DFT results

NiAs-type SnAu by rev-vdW-DF2 → V/N 24.1 Å³ per atom; vs experiment: volume = 22.35 Å³/atom (diffraction)
Bi₂CuAgSe₄ (space group I-4), 4 GPa by PBE0-1/3 → V/N 27.8 Å³ per atom
Sr4PbO5 (space group I4) by HSE06 → V/N 17.3 Å³ per atom
Y₂SSeH₂ (space group P-3m1) by r²SCAN → minimum optical phonon frequency ω_min at the Γ point (imaginary modes negative) 124.1 1/cm, average electronic part of the relative permittivity 7.292, long-wavelength refractive index n∞ averaged over polarisation directions 2.700, refractive index difference ne − no -0.070
Zn₂HgMgS₄ (space group I-42m) by AK13 → calculated minimum vertical band gap 2.922 eV
PtNi4Al5 (space group P4/mmm) by PET-OMat-S (machine-learned potential) → GH 61.62 GPa, Hill-averaged Young's modulus 164.2 GPa, second-order elastic constant C11 198.1 GPa, second-order elastic constant C12 142.8 GPa, second-order elastic constant C13 146.5 GPa, second-order elastic constant C33 202.3 GPa; vs experiment: PtNi4Al5 (alloy, Pm-3m): Young's modulus = 184 GPa (scanning acoustic microscopy and depth-sensing indentation)
NiPtGeSi (space group Pmn2₁) by MACE-MPA-0 (machine-learned potential) → B0 145 GPa
Al₃Sc₂YN₆ (space group P-3m1) by r²SCAN → V/N 10.3 Å³ per atom
InAgTi₄N₂ (space group P-6m2) by LDA (remark: doubtful: it includes the strain energy of another functional's geometry) → formation energy -1.39 eV/atom
NiCuYP₂ (space group I-4m2), fixed CaCuNiP₂ cell by HSE12s+SOC → D(E) averaged from about 0.2 eV below to about 0.2 eV above EF 0.205 states/eV per atom
CuMgSr₂ (space group Cmmm) by HSE06 → calculated bandgap 0.00 eV
TaMnRu2 (space group P4/mmm) by GAM → D(E) averaged from about 0.4 eV below to about 0.4 eV above EF 0.567 states/eV per atom, spin polarization near the Fermi level 62.15 %, largest atomic spin magnetic moment 3.704 μ_B
HfTi₂Sr₃O₉ (space group P-3m1) by r²SCAN → formation energy -3.51 eV/atom
Hf3C2N (space group P-3m1) by HSEsol+SOC → D(E) averaged from about 0.2 eV below to about 0.2 eV above EF 0.125 states/eV per atom
Al₂BeSiN₄ (space group I-42m) by r²SCAN (remark: doubtful) → directionally averaged hole effective mass (harmonic mean) 0.725 m_e
TiGa₂In₂N₅ (space group R3m) by PET-OMat-S (machine-learned potential) → GH 63.30 GPa, Hill-averaged Young's modulus 165.2 GPa, second-order elastic constant C11 242.1 GPa, second-order elastic constant C12 89.65 GPa, second-order elastic constant C13 84.88 GPa, second-order elastic constant C33 268.6 GPa
Mo₂VNb (space group Fm-3m) by HSE06 → formation energy -0.11 eV/atom
HgCdSeTe (space group R3m) by GAM (remark: without LO-TO splitting) → highest-frequency Γ mode without LO–TO splitting 147 1/cm
GaPt₂Hf (space group P6₃/mmc), biaxially strained by +0.75% in the (11-20) plane by PBEsol → V/N 16.9 Å³ per atom
AgCu₂Ni₉ (space group C2/m) by PBEsol+SOC → D(E) averaged from about 0.4 eV below to about 0.4 eV above EF 1.321 states/eV per atom, largest atomic spin magnetic moment 0.643 μ_B, largest orbital moment magnitude on any atom 0.054 μ_B
ZnLiKTe₂ (space group I-4m2) by r²SCAN+D3(BJ) → calculated minimum vertical band gap 2.104 eV
Y₄N₂BrCl₅ (space group Cm) by PBEsol → V/N 22.7 Å³ per atom
titanium trisulphide (space group Cmcm) by PET-MAD-S 1.6+D3(BJ) (machine-learned potential) → minimum optical phonon frequency ω_min at the Γ point (imaginary modes negative) 72.26 1/cm
PdSn (space group P63/mmc), on the lattice of AuSn by PET-MAD-S 1.6 (machine-learned potential) → minimum optical phonon frequency ω_min at the Γ point (imaginary modes negative) 68.05 1/cm